Computed values

knock-on displacement of Sn in Si (ε = +1.5%); VASP (LDA); E_d 12.4 eV; formation energy E_f of the Frenkel pair 6.86 eV; return barrier E_b 0.718 eV; pair relaxation volume -9.58 Å³
cubic barium gold nitride (Ba3AuN) in Pm-3m, no. 221; r2SCAN+rVV10; volume 32 Å^3/atom
tetragonal Cl3ILa4O4 in P4mm, no. 99; the study of doping limits (r2SCAN+rVV10, against HSE06's band edges); n-type doping limit (E_CBM − E_F) -0.48 eV; Fermi-level limit for hole doping, measured upward from the top of the valence band 0.54 eV
RhIrCu2 in R-3m; r2SCAN meta-GGA; net magnetic moment μ 0.0 μB per atom
monoclinic strontium platinum phosphide (SrPtP) in P21/c, no. 14; r2SCAN meta-GGA; volume 23 Å^3/atom
LaRhSi2 in Cmcm, (110) surface; r2SCAN+rVV10; work function φ 3.0 eV
rosiaite-type MnO6Sb2; r2SCAN+U; ρ_calc 5.96 g/cm3
1T-MoS2; r2SCAN+D4; volume 18 Å^3/atom [observed: MoS2 (R3m): volume = 17.61 Å³/atom (diffraction)]